Simulation summary

- NiAs-type titanium monosulfide, Se-on-S substitution, 12.5% Se: HSE12 density of states within about 0.4 eV of the Fermi level 0.334 states/eV per atom
- Cd$_{2}$OS (space group Pnma), Cu-on-Cd substitution (4-fold site), 1 in 16: r2SCAN meta-GGA lattice constant a 5.761 Å, lattice constant b 3.700 Å, lattice constant c 13.84 Å, mean distance from the doped site to its 2 nearest neighbours 1.951 Å, change in volume per atom -2.638 %
- RbKC2 (space group #62): DFT (PBEsol) lowest optical phonon at the zone centre (negative if imaginary) 49.84 cm⁻¹
- GeMo$_{6}$Nb$_{6}$Pb$_{2}$Si (space group R3): HSE06 hybrid DFT density of states within about 0.4 eV of the Fermi level 0.341 states/eV per atom, energy of mixing from Nb3Mo3PbGe and Nb3Mo3PbSi in the R3 structure -0.664 meV/atom
- Fe2Pd8Al (space group C2/m), (100) surface, 6.6 Å film: PBEsol+SOC net moment 0.8 μB/atom
- In9GaSn2 (space group P4/mmm), neutral Sn vacancy, 24-atom cell: HSE06 hybrid DFT density of states within about 0.4 eV of the Fermi level 0.435 states/eV per atom
- Sc3PdAg2 (space group P4/mmm), (101) surface, 9.5 Å film: HSE06 hybrid DFT (remark: doubtful: it includes the strain energy of another functional's geometry) surface energy 1.4 J/m2
- HfNbRh$_{6}$ (space group P4/mmm): r2SCAN meta-GGA calculated band gap 0.0 eV
- As$_{2}$CuSe (space group P3m1): r2SCAN+D3(BJ) calculated band gap 0.0 eV
- Ge$_{8}$Si$_{7}$Sn (space group P-42m): HSE06 hybrid DFT calculated widest gap near the Fermi level 1.038 eV, calculated gap between filled and empty levels 1.038 eV
- MgZrNi2 (space group Amm2), (010) surface, 10.1 Å film: r2SCAN meta-GGA surface energy 1.7 J/m2
- Cd5S3SeTe (space group Imm2), (010) surface, 8.5 Å film: BEEF-vdW (remark: doubtful: it includes the strain energy of another functional's geometry) surface energy 0.3 J/m2
- A15 Nb$_{3}$Si, Mg-on-Si substitution, 1 in 8: r2SCAN meta-GGA substitution energy 2.6 eV
- Ba$_{2}$PdRh$_{3}$Sb$_{4}$ (space group C222), Ge-on-Sb substitution (site 2 of 3), 1 in 12: r2SCAN+D3(BJ)-ATM (remark: doubtful: it includes the strain energy of another functional's geometry) substitution energy 0.5 eV
- HfN$_{4}$Zr$_{3}$ (space group P-6m2), neutral vacant Zr site (site 1 of 2), 32-atom cell: r2SCAN+D3(BJ)-ATM density of states within about 0.4 eV of the Fermi level 0.255 states/eV per atom
- Mg2Zr2Ti (space group I4/mmm), (110) surface, 4.3 Å film: DFT-LDA work function 3.8 eV
- As$_{2}$NNi$_{2}$Sr$_{2}$ (space group C2/m), Sn-on-As substitution, 1 in 8: rev-vdW-DF2 (remark: doubtful: it includes the strain energy of another functional's geometry) substitution energy 0.8 eV
- ClH$_{2}$HgN (space group Pmma): HSE06+D3 calculated band gap 3.9 eV
- TiSiO4 (space group P21/c), (001) surface, 9.5 Å film: LDA+U calculated smallest direct gap 2.308 eV
- HfZr2TiO8 (space group C2/m), neutral O vacancy (next to 1 Hf, 1 Ti and 1 Zr), 36-atom cell, from the pure elements: DFT (PBEsol) defect formation energy 6.3 eV
- Cs$_{2}$SeCl$_{6}$ (cesium hexachloroselenate) (space group Fm-3m), neutral native Cs interstitial, 36-atom cell, from the pure elements: DFT (PBEsol) defect formation energy -0.5 eV
- FeMnS$_{3}$ (010) (space group P2$_{1}$/m), 8.1 Å film: MACE-MPA-0 (machine-learned potential) surface energy 0.5 J/m2
- InPt$_{2}$SbSr (space group P2$_{1}$/m): r2SCAN meta-GGA lattice constant a 4.729 Å, lattice constant b 4.564 Å, lattice constant c 10.75 Å, density 10.23 g/cm³, mean distance to the nearest neighbour 2.766 Å, β of the conventional cell 92.28 °
- C15 ScIr2 (space group Fd-3m), neutral Sc vacancy, 24-atom cell: DFT (PBEsol) density of states within about 0.4 eV of the Fermi level 0.807 states/eV per atom
- O$_{4}$TiV (space group P2$_{1}$/m): HISS calculated band gap 4.0 eV
- Al$_{4}$AuRu$_{3}$ (space group Pmmm): r2SCAN meta-GGA density of states within about 0.4 eV of the Fermi level 0.239 states/eV per atom
- MoTa$_{2}$W$_{9}$ (10-10) (space group P-3m1), 7.8 Å film: HSE06 hybrid DFT calculated band gap 0.0 eV
- Ba$_{2}$O$_{6}$SnTi (space group Fm-3m), neutral Cu interstitial defect, 30-atom cell: DFT (PBEsol) largest shift of a host atom 0.453 Å
- InSn$_{2}$, slab model of the (001) surface, about 7 Å thick, with Sb for the outermost Sn: r2SCAN meta-GGA (remark: doubtful) density of states within about 0.2 eV of the Fermi level 0.698 states/eV per atom
- In2BiO5 (space group C2/c): DFT (PBEsol) (remark: without LO-TO splitting) top optical phonon 582 cm-1
- Ga$_{5}$Mn$_{2}$ (space group P4/mbm): r2SCAN+rVV10 density of states within about 0.4 eV of the Fermi level 0.368 states/eV per atom, spin polarisation near the Fermi level 9.94 %, largest spin moment on one atom 2.940 μB; vs experimental value: ordered moment = 1.777 μB (for Mn, neutron diffraction)
- Cd$_{5}$S$_{2}$Se$_{3}$ (space group C2): HSE06 hybrid DFT lattice constant a 13.49 Å, lattice constant b 6.040 Å, lattice constant c 9.545 Å